Simulation summary

r2SCAN run on Zr2CS in R3m finished: mean atomic volume = 15.5 Å³/atom [measured: Zr2CS (P63/mmc): volume = 15.12 Å³/atom (diffraction)]